Computed values

DFT-HSE06 gives the Y-Au-In compound YAu4In [Cmmm] a formation energy per atom of -0.6 eV/atom.
WC predicts that half-Heusler GePtTi (+1% [001] uniaxial strain) has a strain energy of 0.596 meV/atom and an applied uniaxial stress (σ > 0 for tension) of 1.072 GPa.
r2SCAN+D3(BJ) gives N4S5 [P21] an average volume per atom of 20 Å³/atom.
revTPSS predicts that the Ag-La-Y compound AgLaY [Cmcm] (same cell size and shape as MgLaY) has a mean density of states in a window of roughly ±0.2 eV centred on EF of 1.285 states/eV per atom.
DFT-PBEsol predicts that ordered Ga0.5Al0.5P0.75As0.25 [Fmm2] has a frequency of the highest optical mode at Γ in the computed cell of 431.5 cm⁻¹.
rev-vdW-DF2 predicts that Zr5TaAu2 [P-4m2] has a mean density of states in a window of roughly ±0.2 eV centred on EF of 0.903 states/eV per atom.
rev-vdW-DF2 predicts that SSeW [R3m] (+0.5% isotropic strain within the (0001) plane) (remark: without LO-TO splitting) has a highest-frequency Γ mode without LO–TO splitting of 407 cm⁻¹. When SSeW (P3m1) is measured, the highest zone-centre phonon is 422 cm⁻¹ (film, 1 layer, 10 K, Raman).
DFT-HSE06 predicts that AgC2Cu2LiY4 [I4/mmm] has a longitudinal wave velocity of the polycrystalline aggregate of 5.030 km/s, a shear sound speed (polycrystalline) of 2.696 km/s and a Debye temperature from elastic wave velocities of 335.0 K.
r2SCAN50 gives KTaO3 [Pm-3m] a calculated minimum direct energy gap of 7.394 eV. In the lab, KTaO3 (Pm-3m) shows a smallest direct gap of 4.15 eV (295 K, spectroscopic ellipsometry).
MACE-MPA-0 (machine-learned potential) predicts that ordered PbSi1.5Ge0.5C2 [I-4m2] (remark: doubtful: it relaxed to a cell whose proportions differ from the given one's by over 8%) has a bulk elastic modulus of 131 GPa.
EAM (force field) predicts that the Ti-Ni-Cu compound TiNiCu [Cmcm] (remark: doubtful: it relaxed to a cell whose proportions differ from the given one's by over 8%; without LO-TO splitting) has a highest-frequency Γ mode without LO–TO splitting of 309 cm⁻¹.
optB88-vdW predicts that cupric oxide [P4_2/mmc] (+4.5% isotropic strain within the (100) plane) (remark: without LO-TO splitting) has a highest-frequency Γ mode without LO–TO splitting of 450 cm⁻¹. When unstrained CuO (monoclinic (tenorite), C2/c) is measured, the highest zone-centre phonon is 625 cm⁻¹ (powder, 300 K, Raman spectroscopy).
r2SCAN+SOC gives Be3CdS3Se [R3m] (remark: doubtful: it includes the strain energy of another functional's geometry) a formation energy per atom of -0.9 eV/atom.
DFT-HSE06 gives GaInSSe2TeZn [P1] a calculated minimum direct energy gap of 2.062 eV.
DFT-HSE06 gives half-Heusler GdPdSb an average volume per atom of 24 Å³/atom.
DFT-HSE06 predicts that InMg2NaSSe3 [Cm] has a calculated band gap of 3.1 eV.